formula	symmetry	system	functional	remark	result	experimental value
hexagonal ScCuPb	P63mc	-	r2SCAN	-	theoretical density 8.72 g/cc; signed distance to the hull of all other phases (positive above) 30 meV per atom; cohesive energy (E_coh) 3.97 eV/atom; D(EF) 0.16 per eV per atom	-
triclinic Sr23MgNi24O72	P1	no spin	r²SCAN+U	-	average volume per atom 12.0 A^3/atom	-
trigonal Fe2Co3Al	P-3m1	-	r2SCAN	-	theoretical density 7.69 g/cc; signed distance to the hull of all other phases (positive above) -1 meV per atom; cohesive energy (E_coh) 4.85 eV/atom; D(EF) 0.15 per eV per atom	-
triclinic Sc4Nb4(TeO4)(PO4)8(SO4)3	P1	-	r²SCANh	-	calculated Eg^dir 3.67 eV; calculated band-gap energy (incl. SOC) 3.67 eV; theoretical density 3.01 g/cc; signed distance to the hull of all other phases (positive above) 49 meV per atom	-
tetragonal CaS3 (calcium trisulfide)	P-421m	(101) surface	r2SCAN	-	ionization energy 5.01 eV	-
hexagonal TiTaSnC	P63mc	-	r2SCAN	-	elongation of the crystal's equilibrium form 1.17; equilibrium crystal shape (ECS) flatness 1; proportion of the equilibrium particle surface occupied by the dominant facet type 48 %; area-averaged γ of the equilibrium crystal shape (ECS) 1.64 J/m²; formation energy of a 5 nm nanoparticle -0.412 eV/atom; Wadell sphericity of the Wulff polyhedron 0.93	-
tetragonal Hf2TcIn	P4/mmm	-	r²SCAN+rVV10	-	average volume per atom 19.1 A^3/atom	-
ZrNb2C2	Immm	-	r2SCAN	-	modulus of rigidity (G) 135 GPa; Young's modulus of elasticity 332 GPa	-
orthorhombic LiLa2Ge3	Fmmm	face: (3 1 5)	r²SCAN+rVV10, with faces that a learned potential relaxed and DFT didn't	-	energy of formation of a 5 nm nanocrystal based on surface slabs optimised with an ML potential instead of DFT -0.657 eV/atom	-
orthorhombic Rb2AgVSe4	Fddd	Va_Ag^0, Ag-rich	r²SCAN+rVV10	-	defect formation enthalpy ΔHf 1.23 eV	-
monoclinic Y6Sb5Te	C2/m	-	r²SCAN+rVV10	-	theoretical density 5.96 g/cc; signed distance to the hull of all other phases (positive above) -4 meV per atom; cohesive energy (E_coh) 5.01 eV/atom; D(EF) 0.19 per eV per atom	-
Ba3Y2O6	I4/mmm	-	a learned potential, on slabs that it relaxed and DFT didn't	-	area-weighted surface energy of the Wulff shape (MLIP-relaxed slabs, no DFT relaxation) 0.82 J/m²; area fraction of the dominant facet family in the Wulff shape (MLIP-relaxed slabs, no DFT relaxation) 52 %; equilibrium morphology flatness from MLFF-optimised slabs without DFT re-optimisation 1; equilibrium crystal shape (ECS) elongation from MLFF-relaxed slabs without DFT relaxation 1.01; Wulff particle sphericity Ψ (surface slabs relaxed by a machine-learning force field, not DFT) 0.913	-
orthorhombic NaNb3O8 (sodium triniobate)	Pmmn	(001) surface	r2SCAN	-	surface formation energy 0.21 J/m²	-
triclinic bismuth tantalate	-	-	r²SCAN+rVV10	-	modulus of rigidity (G) 62 GPa; Young's modulus of elasticity 158 GPa	-
orthorhombic RbCd2Cl5	Cmcm	-	r²SCAN+rVV10	-	net magnetization 0.00 μB/atom	-
monoclinic RhSb2 (rhodium diantimonide)	P21/c	-	r2SCAN	-	theoretical density 8.65 g/cc; signed distance to the hull of all other phases (positive above) -35 meV per atom; cohesive energy (E_coh) 4.01 eV/atom	density 8.89 g/cm³ (X-ray)
NaAuPb2	Cmcm	-	r2SCAN	-	modulus of rigidity (G) 8 GPa; Young's modulus of elasticity 23 GPa	-
orthorhombic NbNiB3 (131) surface	Cmcm	no spin	PBEsol	-	work function 4.69 eV	-
cubic tantalum carbide	-	-	r2SCAN	-	E_f -0.68 eV/atom	formation enthalpy -144.1 kJ/mol (compiled thermochemical value)
hexagonal Zr6CoAs2 (10-10) surface	P-62m	no spin	r²SCAN+rVV10	-	work function 3.87 eV	-
cubic Sc3Ni6Ge2	Im-3m	-	r²SCAN+rVV10	-	modulus of rigidity (G) 78 GPa; Young's modulus of elasticity 197 GPa	-
orthorhombic V4SiC2	Cmcm	Be_i	r2SCAN	-	binding energy of a single interstitial Be atom -2.28 eV; change in cell volume induced by one extra beryllium atom 9.0 Å^3; change in total magnetic moment of the cell on adding one Be atom 0.00 μB	-
orthorhombic Mn4FeGe	Cmmm	-	r2SCAN	-	E_f -0.08 eV/atom	-
monoclinic Y2MnFeO6 (010) surface	P21/c	-	r2SCAN	-	ionization energy 4.74 eV	-
rhombohedral KPt2Se3	R-3m	-	the study of doping limits (r²SCAN+rVV10, against HSE06's band edges)	-	n-type pinning energy below the CBM -0.24 eV; VBM-referenced Fermi energy at the hole-doping limit -0.21 eV	-
triclinic Lu7Nb8VC16	P-1	-	r2SCAN	-	bulk modulus B 221 GPa	-
Tb2In3Pb3	P4mm	-	r²SCAN+rVV10	-	bulk modulus B 62 GPa	-
orthorhombic ordered Mg0.25Zn0.75O (010) surface	Pmc21	-	RPBE	on (010), next to O and Zn	dissociative adsorption barrier of gas-phase H2 (RPBE) 0.361 eV; ETS for H2 dissociation in RPBE 0.36 eV; dissociative chemisorption energy of H2 with fragments on neighbouring sites at the RPBE level -0.17 eV	-
tetragonal Ba5Bi3O	I4/mcm	-	r²SCAN+rVV10	-	largest atomic magnetic moment 0.22 μB; saturation magnetization 0.00 T; ferromagnetic stabilization energy relative to the lowest competing magnetic order -7 meV per magnetic atom	-
monoclinic ordered LiTe0.5S1.5	P21/c	-	derived from HSE06, and from the study of doping limits (r²SCAN+rVV10, against HSE06's band edges)	-	energy difference between the n-type and p-type doping limits 1.47 eV	-
monoclinic Ca2NiIrO6	P21/c	-	r2SCAN	-	calculated band gap 0.71 eV	-
Ag26HgF27	Fm-3m	-	HSE06	-	calculated band gap 0.00 eV	-